Computed values

Q: What does MACE-MPA-0 (machine-learned potential) give for hafnium germanate (HfGeO$_{4}$) (Pmmm)?
A: The formation energy from the elements is -2.65 eV/atom.

Task: estimate the PBE result for Sr$_{2}$TiRuO$_{6}$ (I4/m) (remark: doubtful).
Answer: DOS at the Fermi level 0.228 states/eV per atom

Q: What does PBE+D3(BJ) give for trigonal antimony triiodide (biaxially strained by +3% in the (0001) plane)?
A: The unit-cell parameter a is 7.608 Å, the length of lattice vector c is 20.09 Å, the ρ is 4.970 g/cc, the average nearest-neighbor distance is 3.017 Å, the d$_{min}$(Sb–first shell) is 3.017 Å and the maximum distance from Sb to its first-shell neighbors is 3.079 Å.
In experiments on unstrained SbI3 (BiI3 type, R-3), a = 7.466 Å. In experiments on unstrained SbI3 (hexagonal, R-3), the density is 4.917 g/cm³ (290 K).

Q: What does LDA give for WC-type tantalum carbide (P$\bar{6}$m2)?
A: The mean density of states in a window of roughly ±0.2 eV centred on E$_{F}$ is 0.780 states/eV per atom, the mean Fermi velocity ⟨v$_{F}$⟩ is 3.859 10⁵ m/s and the energy difference ΔE vs. the rock salt (B1) structure is 428.6 meV atom⁻¹.

Q: What does PET-MAD-S 1.6 (machine-learned potential) give for Pb$_{3}$SiGe$_{4}$ (P$\bar{4}$3m)?
A: The volume is 29.2 Å^3/atom.

Q: What does PBE give for Sc2GeSiO7 (Cm) (at 12 GPa)?
A: The total (electronic + ionic) dielectric constant is 11.2.

Task: estimate the PBEsol result for LaPdRuSn$_{2}$ (I$\bar{4}$m2) (uniaxial strain ∥ [001]: -0.8%).
Answer: calculated band gap E$_{g}$ 0.00 eV

Task: estimate the PET-MAD-S 1.6 (machine-learned potential) result for Hg$_{2}$SSe (P3m1).
Answer: lowest Γ-point phonon frequency excluding acoustic modes (imaginary reported as negative) 21.21 cm^-1

Task: estimate the PET-OMAD-S (machine-learned potential) result for chalcopyrite copper aluminum diselenide (I$\bar{4}$2d) (under biaxial strain of +3% in the (001) plane, other dimensions fixed).
Answer: strain energy E$_{s}$ 16.65 meV atom⁻¹ and average of the two in-plane principal stresses (tension taken as positive) 3.905 GPa

Task: estimate the HSE06 result for Ga$_{4}$As$_{3}$P (P$\bar{4}$3m).
Answer: calculated band gap E$_{g}$ 1.43 eV
When Ga4As3P (alloy, F-43m) is measured, the band gap is 1.72 eV (film, photoluminescence).

Task: estimate the PBEsol result for cobalt (Co) (Fm$\bar{3}$m).
Answer: stiffness matrix element C12 184.6 GPa, stiffness matrix element C44 157.6 GPa, largest on-site spin moment 1.631 μ_B, Poisson's ratio (Voigt–Reuss–Hill average) 0.290, speed of sound (longitudinal, polycrystalline) 6.336 km/s and polycrystalline transverse sound velocity 3.444 km/s
Experimentally, it has a C12 of 160 GPa (298 K), a C44 of 92 GPa (298 K) and a Poisson's ratio of 0.337 (β (fcc), 298 K). Experimentally, Co (P63/mmc) has a longitudinal speed of sound of 5.827 km/s (298 K). Experimentally, Co (cubic close-packed (fcc), nanocrystalline, Fm-3m) has an ordered moment of 1.8 μB (film, 21.6 nm, for Co, 300 K, SQUID magnetometry). Experimentally, Co (hcp, P63/mmc) has a transverse speed of sound of 3037 m/s (polycrystal).

Task: estimate the PBE result for La$_{3}$AlO$_{6}$ (R$\bar{3}$) (remark: doubtful).
Answer: hole conductivity effective mass (directional harmonic mean) 2.453 m0

Task: estimate the PBEsol result for LaH2 (Fm-3m) (on the lattice of LuH2) (remark: without LO-TO splitting).
Answer: highest phonon wavenumber at q = 0 (without LO–TO splitting) 1382 cm^-1

Q: What does PBE give for Li6Hf2O7 (C2/c) (-1.2% uniaxial strain along [100])?
A: The hole conductivity effective mass (directional harmonic mean) is 1.281 m0, the strain energy E$_{s}$ is 1.022 meV atom⁻¹ and the longitudinal stress in uniaxial tension (+) or compression (−) is -2.367 GPa.

Task: estimate the LDA result for Pb$_{2}$Si$_{2}$CGe$_{3}$ (Cmm2).
Answer: mean density of states in a window of roughly ±0.4 eV centred on E$_{F}$ 0.103 states/eV per atom

Q: What does HSE06@PBE give for magnesium selenate (MgSeO$_{4}$) (Cmcm) (biaxially strained by +1.5% in the (001) plane)?
A: The calculated band gap E$_{g}$ is 4.82 eV.